Computed values

tetragonal HfGeO4 [P-4m2, tetragonal] by GGA-PBE (remark: doubtful: it includes the strain energy of another functional's geometry) -> energy of formation -2.26 eV per atom
tetragonal Pt6ZnSn [P4/mmm, tetragonal], uniaxially strained by +2.4% along [001], zero transverse strain by PET-OMat-S (machine-learned potential) -> energy relative to the unstrained cell 6.371 meV/atom, uniaxial stress, positive in tension 5.222 GPa
tetragonal GeBiInTe4 [I-4m2, tetragonal], under an applied pressure of 8 GPa by GGA-PBE (remark: doubtful) -> density of states within about 0.2 eV of the Fermi level 0.257 states/eV per atom
Pb2BiTaO6 [Amm2], +2.4% biaxial strain in the (001) plane, other dimensions held by GGA-PBE -> theoretical smallest direct gap 2.166 eV
orthorhombic TaNb [Cmmm, orthorhombic], +1.5% shear, axes [010] and [001] by GGA-PBEsol -> lowest optical phonon at the zone centre (negative if imaginary) 116.4 cm⁻¹
orthorhombic Mg2CdZn2Te5 [Imm2, orthorhombic] by optB86b-vdW -> theoretical band gap 1.32 eV
hexagonal InTe [P6_3/mmc, hexagonal] by PBEsol+D3 -> volume 33.8 Å³ per atom [lab value: InTe (Fm-3m): volume = 29.22 Å³/atom (diffraction)]
cubic CsAlO2 [Fd-3m, cubic] by PW91 -> theoretical smallest direct gap 4.285 eV
orthorhombic Mg14AlGa [Amm2, orthorhombic] by PET-OMat-S (machine-learned potential) -> volume 21.9 Å³ per atom
wurtzite MgSe [P63mc] by GW (G0W0 from PBE) -> theoretical band gap 4.03 eV [lab value: MgSe (zinc blende, F-43m): band gap = 4.05 eV (300 K)]
rhombohedral Sc4InN5 [R-3m, rhombohedral], under biaxial strain of +0.75% in the (0001) plane by GGA-PBEsol -> strain normal to the (0001) plane -0.374 %
VHfSSe3 [P3m1] by PBE+D3(BJ) -> volume 21.0 Å³ per atom
tetragonal CrFeZnTl [P4mm, tetragonal] by SCAN (remark: not the ground state) -> net moment 1.58 μB per atom
SiO2 [P6222], at 2.5 GPa by TPSS -> mean electron mass 0.53 electron masses [lab value: SiO2 (amorphous): electron mass = 0.5 m_e (film, tunnelling effective mass, thermally grown thin oxide, Fowler-Nordheim tunnelling)]
rhombohedral TiTaNb2Ir8 [R3m, rhombohedral] by r²SCAN -> volume 16.1 Å³ per atom
hexagonal Ta6AlSnC4 [P-6m2, hexagonal] by PET-OMAD-S (machine-learned potential) -> energy of formation -0.57 eV per atom
Bi2BrICl4, sheet, +1.5% in-plane biaxial strain by GGA-PBE -> mean electron mass 0.73 electron masses
AlSb by GGA-PBEsol -> lattice constant a 6.160 Å, density 4.228 g/cm³, mean distance to the nearest neighbour 2.667 Å, shortest distance from Al to its first shell of neighbours 2.667 Å, longest distance from Al to its first shell of neighbours 2.667 Å [lab value: a = 6.13 Å (zincblende, 293 K), density = 4.26 g/cm³ (cubic, 298 K)]
trigonal CrFeTe2 [P-3m1, trigonal] by GGA-PBE -> theoretical band gap 0.00 eV
monoclinic Sn3Ge7 [Cm, monoclinic] by rev-vdW-DF2 -> density of states within about 0.2 eV of the Fermi level 0.092 states/eV per atom
Sr3MgPtO6 [R-3c], +0.8% uniaxial strain along [1-100] by revPBE -> theoretical band gap 2.85 eV
orthorhombic KLaCrO4 [Cmcm, orthorhombic], ordering with Amm2 symmetry, 78% of pairs unlike by GGA-PBE -> energy of formation -2.36 eV per atom
tetragonal Cs2InGaSe4 [I-42m, tetragonal] by GGA-PBEsol -> bulk modulus 22 GPa
orthorhombic ZrTi3O8 [C222, orthorhombic], uniaxial strain ε = +1.5% along [010] by GFN1-xTB (tight binding) -> volume 10.9 Å³ per atom